Calculated properties

YB2C (space group Pmma) was studied in PBEsol, where its rise of pressure for each kelvin at fixed volume and 300 K by PBEsol equals 3.39 MPa/K.

Al2NaGe (space group I4/mmm) was studied in r2SCAN, where its magnetic moment equals 0.00 μB per atom.

MgRbH3 (space group Pm-3m) was studied in G0W0 with the Bethe-Salpeter equation (from r2SCAN), where its energy of the lowest direct exciton by G0W0 and the Bethe-Salpeter equation equals 6.30 eV and its theoretical binding energy of the exciton that the optical gap counts equals 0.60 eV.

Within HSE06, Mg2GeO4 (space group Fd-3m) is found to have a magnetic moment of 0.00 μB per atom.

Au2Y3 (space group P4/mbm) was studied in r2SCAN, where its volume equals 25.3 Å³ per atom. When it is measured, the volume is 25.38 Å³/atom (293 K, diffraction).

ZrP2S7 (space group C2) was studied in r2SCAN+rVV10, where its formation energy equals -0.70 eV per atom.

Within r2SCAN, for the best-conducting or the mean polarisation, BaPt2Cd2 (space group I4/mmm) is found to have an energy of the lowest plasmon for the best-conducting or the mean polarisation of 5.91 eV.

Y4P3Se (space group Pm-3m) was studied in r2SCAN, where its volume equals 23.1 Å³ per atom.

Within r2SCAN+rVV10, VBO4 (space group I-4) is found to have a density of 2.63 g/cm³, an energy above competing phases of 35 meV/atom and a cohesive energy of 6.27 eV/atom.

Within HSE06, PbAl2I8 (space group P2/c) is found to have a theoretical least direct gap of 3.75 eV.

Hf2PdCaO6 (space group Cmmm) (temperature: 300) was studied in Boltzmann equation in PET-MAD, on a structure that the potential relaxed and DFT didn't, where its share of the lattice thermal conductivity that is tunnelling between modes at 300 K by the Boltzmann equation in a learned potential equals 5 %, its share of the heat-carrying phonons' scattering that is by four-phonon collisions at 300 K by the Boltzmann equation in a learned potential equals 11 % and its free path beyond which half of the heat is carried at 300 K by the Boltzmann equation in a learned potential equals 37.3 nm.

Within PBE, from the optical spectrum, O1-TiLiS2 (wavelength: 633, thickness: 10) is found to have a plasma energy of the free electrons of 3.69 eV.

TiZrTe2 (space group P-3m1) was studied in r2SCAN+rVV10, where its largest atomic moment equals 1.21 μB, its magnetisation equals 0.00 T, its size of the spin polarisation at Fermi level equals 0.0 % and its lead of parallel spins over the best other order equals -81 meV per magnetic atom.

CsAgF6 (space group R-3) was studied in r2SCAN, where its electronic permittivity by r2SCAN equals 2.83.

Within HSE06, GaInS2 (space group R3m) is found to have a theoretical band gap of 1.94 eV.

Within r2SCAN+rVV10, Sc4ZrRe2C7 (space group Cmmm) is found to have a formation energy of -0.64 eV per atom.

GaLi3 (space group Pm-3m) was studied in PBE, where its formation energy equals -0.17 eV per atom.

RhRuP2 (space group P21/m) was studied in r2SCAN, where its magnetic moment equals 0.00 μB per atom.

CaAg3C5N5 (space group Pm) was studied in r2SCAN, where its formation energy equals 0.17 eV per atom.

Pb2CsBr5 (space group Cmmm) was studied in HSE06+D3, where its theoretical least direct gap equals 2.54 eV, its density equals 5.21 g/cm³ and its energy above competing phases equals 71 meV/atom.

YNiPt4 (space group P-6m2) was studied in r2SCAN, where its density equals 14.91 g/cm³, its energy above competing phases equals 82 meV/atom, its cohesive energy equals 5.92 eV/atom and its states at Fermi level equals 0.70 per eV per atom.

Pb2GeS4 (space group C2/c) was studied in r2SCAN, where its magnetic moment equals 0.00 μB per atom.

Within r2SCAN, Cs2Y2W3O13 (space group C2/c) is found to have an electronic permittivity of 2.78, a lowest optical vibration at Γ of 10 cm⁻¹ and a highest vibration at Γ, with the longitudinal shift of 979 cm⁻¹.

Sc2CaB6 (space group P6/mmm) was studied in r2SCAN, where its width of the hyperbolic range of photon energy equals 0.00 eV, its chroma C* equals 4, its lightness L* equals 67, its redness a* equals -3, its yellowness b* equals -3 and its least plasma energy over polarisations equals 1.81 eV.

Within r2SCAN, MgBaSbH (space group P4/nmm) is found to have a theoretical least direct gap of 1.57 eV.

RhTlTe2 (space group P-3m1) was studied in r2SCAN+rVV10, where its formation energy equals -0.40 eV per atom.

Within HSE06, Sn2Na3Cl7 (space group P1) is found to have a theoretical least direct gap of 4.09 eV.

Within r2SCAN+rVV10, HfSBr2 (space group Immm) is found to have a density-of-states mass of the electrons of 1.13 mₑ, an electron mass in the lightest direction of 0.31 mₑ, an electron mass in the heaviest direction of 4.70 mₑ, an electrons' distance to the next band at their edge of 0.98 eV, a density-of-states mass of the holes of 1.88 mₑ and a hole mass in the lightest direction of 0.29 mₑ.

CdGeO3 perovskite (space group Pnma) was studied in r2SCAN, where its volume equals 10.3 Å³ per atom. Experimentally, CdGeO3 (C2/c) has a volume of 12.98 Å³/atom (diffraction).

Within r2SCAN, MgTb8O8Cl10 (space group P-3m1) (remark: 4f levels left out) is found to have a theoretical least direct gap of 5.14 eV.

Within r2SCAN, GaTlSe (space group P-3m1) is found to have a volume of 28.0 Å³ per atom.

Within a calculation of effective masses (r2SCAN on HSE06's structure, without spin-orbit coupling), chalcopyrite CdSiAs2 (space group I-42d) is found to have a hole mass in the lightest direction of 0.18 mₑ, a hole mass in the heaviest direction of 0.46 mₑ, a holes' distance to the next band at their edge of 0.27 eV, an electrons' least distance to the next band, among the states near their edge of 0.31 eV, a holes' least distance to the next band, among the states near their edge of 0.20 eV and a distance from the electrons' edge to the other spin's of 0.00 eV.